crystal; space group; case; measured; functional; remark; result
CuHg₂AlS₄ (copper mercury aluminum sulfide); No. 82; hole carriers; -; r²SCAN + SOC; The undoped crystal's own electrons and holes change the coefficient by 10 μV/K or more up to 10¹⁹ per cm³ at 600 K and up to 10²⁰ at 900 K, and the second set's often at heavier doping and lower temperature too. Those values, of which some even have their sign reversed, hang on the gap, and on giving electrons and holes the same relaxation time. r2SCAN usually makes a gap too narrow. HSE06 gives these bands a gap of 1.33 eV; "absolute Seebeck coefficient S(T = 300 K) at doping level N = 1e+18 cm⁻³ 606 uV/K; absolute Seebeck coefficient S(T = 300 K) at doping level N = 1e+19 cm⁻³ 412 uV/K; absolute Seebeck coefficient S(T = 300 K) at doping level N = 1e+20 cm⁻³ 238 uV/K; absolute Seebeck coefficient S(T = 300 K) at doping level N = 1e+21 cm⁻³ 103 uV/K"
C₆H₁₅NO₈; No. 4; hole carriers; -; r²SCAN + SOC; The holes are so heavy that they may hop rather than move in bands, which the calculation assumes; "absolute Seebeck coefficient S(T = 300 K) at doping level N = 1e+18 cm⁻³ 770 uV/K; absolute Seebeck coefficient S(T = 300 K) at doping level N = 1e+19 cm⁻³ 571 uV/K; absolute Seebeck coefficient S(T = 300 K) at doping level N = 1e+20 cm⁻³ 372 uV/K; absolute Seebeck coefficient S(T = 300 K) at doping level N = 1e+21 cm⁻³ 167 uV/K"
BaSn₂S₅ (barium tin sulfide); No. 56; -; volume = 25.21 Å³/atom (293 K, diffraction); r²SCAN+rVV10; -; mean atomic volume 25.3 Å^3/atom
Ca-Pd-In compound CaPd₃In₂; No. 194; -; -; DFT-r2SCAN; -; mean atomic volume 19.4 Å^3/atom
SrCa6O(PO4)4; R-3m; electrons; -; HSE06 + SOC; -; "maximum S²σ/τ at room temperature 3.1 ×10¹⁰ W/(m K² s); maximum S²σ/τ at 600 K 8.2 ×10¹⁰ W/(m K² s); maximum S²σ/τ at 900 K 14 ×10¹⁰ W/(m K² s)"
Li₈IrO₆ (lithium iridium oxide); No. 148; -; -; DFT-HSE06; -; "high-frequency dielectric constant 3.65; optical refractive index 1.91; Δn 0.031; below-bandgap Fresnel reflectance 0.098; αe 14.0 Å³ per formula unit"
NZP-type BaTi₄(PO₄)₆; -; -; -; DFT-r2SCAN; -; largest ωLO among the polar modes 1238 cm^-1
SnNb₂O₆ (tin niobate); No. 146; hole carriers; -; HSE06 + SOC; -; "maximum S²σ/τ at room temperature 16 ×10¹⁰ W/(m K² s); maximum S²σ/τ at 600 K 14 ×10¹⁰ W/(m K² s); maximum S²σ/τ at 900 K 11 ×10¹⁰ W/(m K² s)"